{"formula": "tetragonal AlGa₃Sr", "sg": "I4mm", "xc": "r²SCAN", "formation energy [eV per atom]": -0.43}
{"formula": "rhombohedral Cd₅SSe₃Te", "sg": "R3m", "case": "-2.4% uniaxial strain along [11-20]", "xc": "HSE06", "volume [Å³ per atom]": 29.2}
{"formula": "alpha-PbO2-type SiO₂", "expt.": "SiO2 (amorphous, fused silica): band gap 9.0 eV (298 K)", "xc": "HSE06", "computed band gap [eV]": 7.86}
{"formula": "orthorhombic Pb₅Ge₂Si₃", "sg": "Imm2", "xc": "rev-vdW-DF2", "computed band gap [eV]": 0.00}
{"formula": "β-TeO₃", "case": "-1.5% biaxial strain in the (11-20) plane", "expt.": "unstrained TeO3 (R-3c): volume 11.35 Å³/atom (diffraction)", "xc": "MS-B86bl", "volume [Å³ per atom]": 11.8}
{"formula": "cubic IrNaK₂H₆", "sg": "Fm3̄m", "case": "+1.6% biaxial strain in the (110) plane", "xc": "DSH", "computed band gap [eV]": 5.84}
{"formula": "trigonal SnCSi", "sg": "P3̄m1", "xc": "r²SCAN", "density [g/cm³]": 5.046, "mean distance to the nearest neighbour [Å]": 2.008, "lattice constant a [Å]": 3.648, "lattice constant c [Å]": 9.070, "mean distance from the C site to its 4 nearest neighbours [Å]": 2.148}
{"formula": "tetragonal AgPt₂Hf", "sg": "I4/mmm", "xc": "LDA (VWN)", "density of states within about 0.2 eV of the Fermi level [states/eV per atom]": 0.338, "mean Fermi velocity [10⁵ m/s]": 6.100}
{"formula": "tetragonal CdRb₂O₂", "sg": "I4/mmm", "xc": "MACE-MPA-0 (machine-learned potential)", "formation energy [eV per atom]": -1.15}
{"formula": "tetragonal InSc₂YN", "sg": "P4/mmm", "xc": "PBEsol", "volume [Å³ per atom]": 18.7}
{"formula": "tetragonal CdNa₂I₄", "sg": "I4̄2m", "xc": "B3LYP+SOC", "remark": "without LO-TO splitting", "highest zone-center phonon frequency [cm⁻¹]": 140}
{"formula": "Si", "sg": "C2/m", "expt.": "Si (adamantine, Fd-3m): band gap 1.12 eV (300 K)", "xc": "HSE06", "computed band gap [eV]": 0.83}